DFT results

## MgZnSi$_2$P$_4$ (102) [I$\bar{4}$]
r²SCAN+rVV10 results
E$_{surf}$: 1.07 J/m2

## AgZn2InSe4 [I-42m], temperature: 300, mass of: Ag, mass: 63.5
Boltzmann equation in r²SCAN, with Ag's mass set to 63.5 results
average lattice thermal conductivity at 300 K (BTE, r2SCAN) with the atomic mass of one element changed: 3.42 W/m·K
lattice thermal conductivity along the most conductive direction at 300 K (BTE, r2SCAN, atomic mass of one element changed): 3.52 W/m·K
smallest principal component of the lattice thermal conductivity tensor at 300 K from the Boltzmann transport equation with r²SCAN and a modified mass for one element: 3.23 W/m·K
lattice thermal conductivity anisotropy κ$_{max}$/κ$_{min}$ at 300 K with one element's mass changed (BTE, r2SCAN): 1.09
κ$_{lat}$ (avg., isotopically pure, 300 K, r2SCAN-BTE, mass of one element modified): 3.45 W/m·K
average phonon linewidth-to-frequency ratio at 300 K from the r2SCAN Boltzmann transport equation with the mass of one element modified: 2.53 %

## K3Tb(PO4)2 [P21/m]
r2SCAN meta-GGA results
volumetric mass density: 3.99 g cm⁻³
energy relative to competing phases: -45 meV atom⁻¹

## BiAl(BO3)2 [R-3], (10-14) surface
r2SCAN meta-GGA results
ionization potential (IP): 6.74 eV

## β-TeO$_3$
r²SCAN with independent particles and HSE06's gap, where absorption reaches 1 per μm results
remark: by direct transitions alone, 0.27 eV above the indirect gap
photon energy at which the absorption coefficient reaches 1 μm⁻¹: 2.89 eV

## B1 PbSe
r²SCAN+rVV10, quasi-harmonic to first order results
thermal pressure coefficient αK_T at 300 K calculated with r²SCAN: 3.28 MPa/K
thermodynamic Gruneisen parameter γ$_{th}$ at T = 300 K from the r2SCAN meta-GGA: 2.33
r2SCAN-calculated average linear thermal expansivity at T = 300 K: 20.4 10⁻⁶/K
experiment: Grüneisen parameter = 1.65 (NaCl type), linear thermal expansion coefficient = 19.4 10⁻⁶/K (295 K)

## half-Heusler MgAuSn (331)
r2SCAN meta-GGA results
E$_{surf}$: 0.90 J/m2

## Ba$_2$HfTiO$_6$ [P4mm]
HSE06 hybrid DFT results
magnetic moment per atom: 0.00 μ_B/atom